Q: What does MACE-MPA-0 (machine-learned potential) give for PbBeZn2Se4 [P3m1]?
A: The volume per atom is 25.3 Å3/atom.

Task: estimate the HSE06+D3 result for C4H10N4Te2 [P-1] (under 4 GPa).
Answer: volume per atom 9.8 Å3/atom

Task: estimate the HSE result for Nb2Ni [Fmmm].
Answer: volume per atom 15.2 Å3/atom

Q: What does HSE give for Ca3GeO5 [P-43m]?
A: The volume per atom is 14.4 Å3/atom.

Task: estimate the r2SCAN+rVV10 result for IrCoRhAl4 [Amm2] (-2% biaxial strain in the (001) plane).
Answer: volume per atom 13.6 Å3/atom

Task: estimate the GGA-PBEsol result for Ba2In3GaO8 [P3].
Answer: volume per atom 18.1 Å3/atom

Task: estimate the r²SCAN result for ZnS [P63mc] (under 5 GPa).
Answer: volume per atom 18.5 Å3/atom
Measurements on ZnS (10-layer polytype, P63mc) at ambient pressure find a volume of 19.76 Å³/atom (diffraction).

Task: estimate the GGA-PBEsol result for Ru2Ir2Co [R3m].
Answer: volume per atom 13.2 Å3/atom